Computed values

In the lab, BaNi2As2 (I4/mmm) shows a = 4.147, c = 11.619 Å (ThCr2Si2-type tetragonal, 300 K).
Q: What does DFT (PBE) give for tetragonal BaNi2As2 [I4/mmm]?
A: The lattice parameter along the a axis is 4.158 angstrom, the cell length c is 11.86 angstrom, the mass per unit volume is 6.554 g/cm^3, the mean nearest-neighbor separation is 2.587 angstrom, the min. As–1NN distance is 2.367 angstrom and the longest As–neighbour distance in the first coordination sphere is 2.367 angstrom.

Task: estimate the DFT (PBE) result for Mn₃Pd₅Sn₂ [R-3m].
Answer: lattice parameter along the a axis 4.512 angstrom and cell length c 55.55 angstrom

When AlCNb2 (P63/mmc) at ambient pressure is measured, a = 3.107, c = 13.888 Å (X-ray diffraction) and the density is 6.44 g/cm³ (ceramic).
Q: What does DFT (PBE) give for AlCNb₂ MAX phase (pressurized to 6 GPa)?
A: The lattice parameter along the a axis is 3.083 angstrom, the cell length c is 13.80 angstrom, the mass per unit volume is 6.572 g/cm^3, the mean nearest-neighbor separation is 2.337 angstrom, the min. C–1NN distance is 2.172 angstrom and the longest C–neighbour distance in the first coordination sphere is 2.172 angstrom.

Task: estimate the DFT-LDA result for Ge₂N₄Si [Pm] (uniaxially strained by +2% along [010]).
Answer: lattice parameter along the a axis 7.814 angstrom, unit-cell parameter b 3.065 angstrom, cell length c 7.823 angstrom, mass per unit volume 4.684 g/cm^3, mean nearest-neighbor separation 1.779 angstrom and min. Si–1NN distance 1.728 angstrom

Measurements on SnGa4Se7 (Pc) find a = 7.577, b = 6.666, c = 13.023 Å (293 K, X-ray diffraction, on the paper's own axes). Measurements on unstrained SnGa4Se7 (monoclinic, Pc) find a density of 5.009 g/cm³ (single crystal, X-ray density).
Q: What does DFT (r2SCAN) give for SnGa4Se7 [Pc] (+0.5% uniaxial strain along [001])?
A: The lattice parameter along the a axis is 7.646 angstrom, the unit-cell parameter b is 6.739 angstrom, the cell length c is 13.21 angstrom, the mass per unit volume is 4.838 g/cm^3, the mean nearest-neighbor separation is 2.429 angstrom and the min. Sn–1NN distance is 2.775 angstrom.

Q: What does rVV10 give for AlBN2 [Pmma]?
A: The lattice parameter along the a axis is 6.955 angstrom, the unit-cell parameter b is 2.767 angstrom, the cell length c is 5.016 angstrom, the mass per unit volume is 2.265 g/cm^3 and the mean nearest-neighbor separation is 1.544 angstrom.

Q: What does DFT (PBEsol) give for CdInNi₂Zr [Cmmm] (uniaxially strained by -1% along [001])?
A: The lattice parameter along the a axis is 9.561 angstrom, the unit-cell parameter b is 9.894 angstrom, the cell length c is 3.506 angstrom, the mass per unit volume is 8.729 g/cm^3, the mean nearest-neighbor separation is 2.575 angstrom and the min. Cd–1NN distance is 2.695 angstrom.

Q: What does DFT (PBEsol) give for GeMgO₄Zn [Imma] (uniaxially strained by +2% along [100])?
A: The lattice parameter along the a axis is 5.991 angstrom, the unit-cell parameter b is 5.901 angstrom, the cell length c is 8.456 angstrom, the mass per unit volume is 5.028 g/cm^3, the mean nearest-neighbor separation is 1.942 angstrom and the min. O–1NN distance is 1.865 angstrom.

Task: estimate the DFT (PBE) result for HfO₉Pb₃Sn₂ [P4/mmm] (pressurized to 10 GPa).
Answer: lattice parameter along the a axis 4.065 angstrom, cell length c 12.12 angstrom, mass per unit volume 9.795 g/cm^3, mean nearest-neighbor separation 2.190 angstrom, min. Sn–1NN distance 2.010 angstrom and longest Sn–neighbour distance in the first coordination sphere 2.032 angstrom

Task: estimate the DFT (PBE) result for Br₆K₂PbSn [P4/mmm] (pressurized to 0.5 GPa).
Answer: lattice parameter along the a axis 5.875 angstrom, cell length c 11.74 angstrom, mass per unit volume 3.620 g/cm^3, mean nearest-neighbor separation 3.157 angstrom, min. Sn–1NN distance 2.896 angstrom and longest Sn–neighbour distance in the first coordination sphere 2.937 angstrom

Experimentally, GaSb (F-43m) has a = 6.095 Å (298 K) and a density of 5.62 g/cm³ (298 K).
Task: estimate the DFT (PBE) result for zinc blende gallium(III) antimonide.
Answer: lattice parameter along the a axis 6.214 angstrom, mass per unit volume 5.300 g/cm^3, mean nearest-neighbor separation 2.691 angstrom, min. Ga–1NN distance 2.691 angstrom and longest Ga–neighbour distance in the first coordination sphere 2.691 angstrom

Task: estimate the DFT (PBEsol) result for Ag₂NbO₆Ta [R-3] (uniaxially strained by +1% along [0001]).
Answer: lattice parameter along the a axis 5.450 angstrom, cell length c 13.96 angstrom, mass per unit volume 8.122 g/cm^3, mean nearest-neighbor separation 2.063 angstrom, min. Ag–1NN distance 2.344 angstrom and longest Ag–neighbour distance in the first coordination sphere 2.344 angstrom

Q: What does DFT (PBEsol) give for RuFe2Pt [P4/mmm] (+0.8% uniaxial strain along [110])?
A: The lattice parameter along the a axis is 3.842 angstrom, the cell length c is 3.469 angstrom, the mass per unit volume is 13.23 g/cm^3, the mean nearest-neighbor separation is 2.588 angstrom, the min. Ru–1NN distance is 2.588 angstrom and the longest Ru–neighbour distance in the first coordination sphere is 2.725 angstrom.

Task: estimate the DFT (PBEsol) result for Ca₂Ni₆P₅ [I4/mmm] (pressurized to 4 GPa).
Answer: lattice parameter along the a axis 3.790 angstrom, cell length c 23.41 angstrom, mass per unit volume 5.797 g/cm^3, mean nearest-neighbor separation 2.335 angstrom, min. Ni–1NN distance 2.223 angstrom and longest Ni–neighbour distance in the first coordination sphere 2.680 angstrom

Task: estimate the DFT (PBE) result for Fe₃Ni₄ [C2/m] ((100) in-plane biaxial strain of -2%).
Answer: lattice parameter along the a axis 11.05 angstrom, unit-cell parameter b 2.476 angstrom, cell length c 6.063 angstrom, mass per unit volume 8.624 g/cm^3, mean nearest-neighbor separation 2.465 angstrom and min. Fe–1NN distance 2.464 angstrom

Q: What does DFT (PBEsol) give for ordered Ge₀.₅Si₀.₅O₂ [Pmn2₁] ((001) in-plane biaxial strain of +1.6%)?
A: The lattice parameter along the a axis is 2.827 angstrom, the unit-cell parameter b is 8.795 angstrom, the cell length c is 4.237 angstrom, the mass per unit volume is 5.193 g/cm^3, the mean nearest-neighbor separation is 1.823 angstrom and the min. Ge–1NN distance is 1.861 angstrom.

In experiments on unstrained CuGaO2 (R-3m), the density is 6.034 g/cm³ (X-ray).
Task: estimate the rev-vdW-DF2 result for CuGaO2 [Cmc21] (-1.5% biaxial strain in the (001) plane).
Answer: lattice parameter along the a axis 3.177 angstrom, unit-cell parameter b 5.503 angstrom, cell length c 11.00 angstrom, mass per unit volume 5.708 g/cm^3, mean nearest-neighbor separation 1.903 angstrom and min. O–1NN distance 1.824 angstrom

Q: What does DFT (PBE) give for Ti2MoFe [P2/m] (-1% uniaxial strain along [001])?
A: The lattice parameter along the a axis is 2.777 angstrom, the unit-cell parameter b is 4.146 angstrom, the cell length c is 5.090 angstrom, the mass per unit volume is 7.084 g/cm^3, the mean nearest-neighbor separation is 2.567 angstrom and the min. Mo–1NN distance is 2.604 angstrom.

Task: estimate the DFT (PBE) result for CMoNNb [R3m] ((0001) in-plane biaxial strain of -1%).
Answer: lattice parameter along the a axis 3.105 angstrom, cell length c 15.48 angstrom, mass per unit volume 8.284 g/cm^3, mean nearest-neighbor separation 2.135 angstrom, min. N–1NN distance 2.201 angstrom and longest N–neighbour distance in the first coordination sphere 2.390 angstrom

Task: estimate the DFT (r2SCAN) result for Al₂As₃In [P3m1] ((0001) in-plane biaxial strain of -2%).
Answer: lattice parameter along the a axis 4.030 angstrom, cell length c 10.20 angstrom, mass per unit volume 4.555 g/cm^3, mean nearest-neighbor separation 2.468 angstrom, min. In–1NN distance 2.557 angstrom and longest In–neighbour distance in the first coordination sphere 2.631 angstrom

When MnTe (hexagonal, P63/mmc) at ambient pressure is measured, the density is 6.2 g/cm³. When MnTe (α, NiAs type, P63/mmc) at ambient pressure is measured, a = 4.143 Å (293 K).
Task: estimate the DFT (PBEsol) result for manganese monotelluride [P6₃/mmc] (pressurized to 6 GPa).
Answer: lattice parameter along the a axis 3.801 angstrom, cell length c 5.946 angstrom, mass per unit volume 8.149 g/cm^3, mean nearest-neighbor separation 2.651 angstrom, min. Mn–1NN distance 2.651 angstrom and longest Mn–neighbour distance in the first coordination sphere 2.973 angstrom

Task: estimate the DFT (PBEsol) result for AgCdMg₂ [Fm-3m] (uniaxially strained by +2% along [111]).
Answer: lattice parameter along the a axis 6.735 angstrom, mass per unit volume 5.849 g/cm^3, mean nearest-neighbor separation 2.900 angstrom, min. Cd–1NN distance 2.903 angstrom, longest Cd–neighbour distance in the first coordination sphere 2.954 angstrom and average strain perpendicular to the loading direction -0.342 %

Task: estimate the DFT (PBEsol) result for Ag₃Au₂In₅Sn₂ [Cm] ((001) in-plane biaxial strain of +2%).
Answer: lattice parameter along the a axis 10.48 angstrom, unit-cell parameter b 4.614 angstrom, cell length c 11.47 angstrom, mass per unit volume 9.643 g/cm^3, mean nearest-neighbor separation 2.849 angstrom and min. Sn–1NN distance 2.890 angstrom

Measurements on unstrained Zr (P63/mmc) find a density of 6.44 g/cm³ (298 K). Measurements on unstrained Zr (α, hcp, P63/mmc) find a = 3.231, c = 5.148 Å (298 K).
Q: What does DFT (PBE) give for alpha-zirconium (uniaxially strained by -0.5% along [0001])?
A: The lattice parameter along the a axis is 3.236 angstrom, the cell length c is 5.153 angstrom, the mass per unit volume is 6.482 g/cm^3, the mean nearest-neighbor separation is 3.183 angstrom, the min. Zr–1NN distance is 3.183 angstrom and the longest Zr–neighbour distance in the first coordination sphere is 3.236 angstrom.

Experimentally, unstrained LaAlO3 (perovskite, R-3c) has a density of 6.532 g/cm³ (from unit-cell volume).
Task: estimate the DFT (r2SCAN) result for LaAlO3 [Imma] (+1.2% biaxial strain in the (001) plane).
Answer: lattice parameter along the a axis 5.420 angstrom, unit-cell parameter b 7.656 angstrom, cell length c 5.337 angstrom, mass per unit volume 6.415 g/cm^3, mean nearest-neighbor separation 2.026 angstrom and min. O–1NN distance 1.908 angstrom

Q: What does PBE+U give for K₂Na₂O₅V₂ [P2₁/c]?
A: The lattice parameter along the a axis is 6.404 angstrom, the unit-cell parameter b is 6.119 angstrom, the cell length c is 9.600 angstrom and the angle between the a and c axes of the conventional cell is 103.2 deg.

Task: estimate the DFT (PBE) result for AlInMnNi [P4/mmm] ((001) in-plane biaxial strain of +1%).
Answer: lattice parameter along the a axis 2.955 angstrom, cell length c 13.49 angstrom, mass per unit volume 7.204 g/cm^3, mean nearest-neighbor separation 2.627 angstrom, min. Mn–1NN distance 2.633 angstrom and longest Mn–neighbour distance in the first coordination sphere 3.024 angstrom

Q: What does DFT (PBEsol) give for HfO₈TiZr₂ [P-4m2] (pressurized to 8 GPa)?
A: The lattice parameter along the a axis is 3.494 angstrom, the cell length c is 10.10 angstrom, the mass per unit volume is 7.231 g/cm^3, the mean nearest-neighbor separation is 2.021 angstrom, the min. Hf–1NN distance is 2.040 angstrom and the longest Hf–neighbour distance in the first coordination sphere is 2.040 angstrom.

In experiments on unstrained MgTiO3 (hexagonal, R-3), the density is 3.85 g/cm³ (298 K).
Q: What does DFT (PBEsol) give for magnesium titanium trioxide [C2/m] ((001) in-plane biaxial strain of +4.5%)?
A: The lattice parameter along the a axis is 11.67 angstrom, the unit-cell parameter b is 3.069 angstrom, the cell length c is 6.366 angstrom, the mass per unit volume is 3.653 g/cm^3, the mean nearest-neighbor separation is 1.910 angstrom and the min. O–1NN distance is 1.774 angstrom.

Q: What does DFT (PBE) give for ordered AlAs₀.₇₅Sb₀.₂₅ [Cm] ((010) in-plane biaxial strain of -0.5%)?
A: The lattice parameter along the a axis is 13.66 angstrom, the unit-cell parameter b is 4.156 angstrom, the cell length c is 7.137 angstrom, the mass per unit volume is 3.782 g/cm^3, the mean nearest-neighbor separation is 2.496 angstrom and the min. As–1NN distance is 2.456 angstrom.

Task: estimate the DFT (PBEsol) result for W3Mo2Si10 [Fmmm].
Answer: lattice parameter along the a axis 4.525 angstrom, unit-cell parameter b 7.820 angstrom, cell length c 22.62 angstrom, mass per unit volume 8.497 g/cm^3, mean nearest-neighbor separation 2.590 angstrom and min. Mo–1NN distance 2.596 angstrom

Task: estimate the DFT (r2SCAN) result for Cu₅IrTi₃W [Amm2] (pressurized to 2 GPa).
Answer: lattice parameter along the a axis 4.381 angstrom, unit-cell parameter b 4.365 angstrom, cell length c 14.20 angstrom, mass per unit volume 10.24 g/cm^3, mean nearest-neighbor separation 2.567 angstrom and min. Cu–1NN distance 2.495 angstrom